{"compound": "Ag2ZnGeSeS3", "space_group": "Cm", "method": "r2SCAN", "theoretical bandgap [eV]": 0.77}
{"compound": "MgAgGaS3", "space_group": "Cm", "method": "r²SCAN0", "theoretical bandgap [eV]": 3.05}
{"compound": "ordered In0.5Ga0.5N", "space_group": "R-3m", "system": "under 1.5 GPa", "method": "HSE12s", "theoretical bandgap [eV]": 1.94, "experiment": "In0.5Ga0.5N (alloy, wurtzite, P63mc): band gap = 1.75 eV (film, 295 K, optical absorption)"}
{"compound": "MgNi3S4", "space_group": "P-43m", "system": "strained +4.5% in shear between [001] and [110]", "method": "vdW-DF3-opt2", "theoretical bandgap [eV]": 0.00}
{"compound": "CsBrF2", "space_group": "Pnnm", "method": "HSE06", "theoretical bandgap [eV]": 5.19}
{"compound": "CdZn2S3", "space_group": "Imm2", "method": "vdW-DF3-opt2", "theoretical bandgap [eV]": 1.46}
{"compound": "Gd3GaO", "space_group": "Pm-3m", "method": "r2SCAN", "remark": "not the ground state", "theoretical bandgap [eV]": 0.00}
{"compound": "HfTiMoZn", "space_group": "P4mm", "method": "r²SCAN+SOC", "theoretical bandgap [eV]": 0.00}
{"compound": "Sr2PtP", "space_group": "Amm2", "method": "LDA (VWN)", "theoretical bandgap [eV]": 0.00}
{"compound": "Zn6S2SeTe3", "space_group": "P3m1", "method": "HSE06", "theoretical bandgap [eV]": 1.28}
{"compound": "ordered MgSe0.25Te0.75", "space_group": "I-42m", "system": "(001)-plane biaxial strain: +0.8%", "method": "DD-RSH-CAM+SOC", "theoretical bandgap [eV]": 3.39}
{"compound": "YRhAuCu", "space_group": "Pmmm", "method": "optB88-vdW", "theoretical bandgap [eV]": 0.00}
{"compound": "Ag2VPO6", "space_group": "C2/m", "system": "at 4 GPa", "method": "DD-RSH-CAM+SOC", "theoretical bandgap [eV]": 4.51}
{"compound": "HfSn2Te6", "space_group": "P-3m1", "system": "(0001)-plane biaxial strain: +2%", "method": "BEEF-vdW", "theoretical bandgap [eV]": 0.00}
{"compound": "LaY3Pd4O10", "space_group": "Pm", "system": "(001)-plane biaxial strain: +1.2%", "method": "PBE0", "theoretical bandgap [eV]": 3.59}
{"compound": "MgTlCl3", "space_group": "Pm-3m", "method": "HSE06", "theoretical bandgap [eV]": 5.42}
{"compound": "Rb2NbF4", "space_group": "Fmmm", "method": "PBEsol", "remark": "doubtful: it relaxed to a cell whose proportions differ from the given one's by over 8%", "theoretical bandgap [eV]": 0.00}
{"compound": "ordered HgBe2S1.5Se1.5", "space_group": "P3m1", "method": "LDA", "theoretical bandgap [eV]": 1.01}
{"compound": "BaS3", "space_group": "Aea2", "system": "under uniaxial strain of -2.4% in the [010] direction", "method": "DD-PBE0+SOC", "theoretical bandgap [eV]": 2.66, "experiment": "BaS3 (P-421m): optical gap = 2.6 eV (give or take 0.1, at room temperature, from a Tauc plot of transmittance, on a polycrystalline film)"}
{"compound": "TaNb5S6", "space_group": "P-31m", "system": "+2% biaxial strain in the (0001) plane", "method": "LDA", "theoretical bandgap [eV]": 0.00}
{"compound": "ordered In0.8Al0.2Sb", "space_group": "I-4m2", "method": "B3PW91", "theoretical bandgap [eV]": 0.69}
{"compound": "Ti7Ir", "space_group": "Pm-3", "method": "optB88-vdW", "theoretical bandgap [eV]": 0.00}
{"compound": "ordered WAl0.5Ga0.5S4", "space_group": "Cm", "system": "strained +4.5% in shear between [010] and [100]", "method": "HSE06", "theoretical bandgap [eV]": 0.48}
{"compound": "SrAg3AlGa", "space_group": "P63/mmc", "method": "LDA", "theoretical bandgap [eV]": 0.00}
{"compound": "CO2", "space_group": "C2", "method": "DD-r²SCANH", "theoretical bandgap [eV]": 12.52}
{"compound": "TiAl3", "space_group": "Pm-3m", "system": "constrained to the TiRu3 lattice", "method": "PBEsol", "theoretical bandgap [eV]": 0.00, "experiment": "unstrained TiAl3 (phase not stated): band gap = 0 eV (metallic, no gap)"}
{"compound": "ordered Ca2AuSb0.5P0.5", "space_group": "P2/m", "method": "HSE06", "remark": "doubtful: the gap is so narrow that the bands may be crossed or inverted", "theoretical bandgap [eV]": 0.14}
{"compound": "Ta2PdSb3", "space_group": "P-4m2", "method": "OFR2", "theoretical bandgap [eV]": 0.00}
{"compound": "Rb2LaScS4", "space_group": "P-3m1", "method": "optB86b-vdW", "theoretical bandgap [eV]": 2.05}
{"compound": "Zr3MoW2Si3", "space_group": "Amm2", "method": "HSE06", "theoretical bandgap [eV]": 0.00}
{"compound": "Ir3Al5", "space_group": "P2/m", "method": "r²SCAN+SOC", "theoretical bandgap [eV]": 0.00}
{"compound": "Sc4O4IBr3", "space_group": "Cm", "method": "HSE06+D3(BJ)", "theoretical bandgap [eV]": 3.18}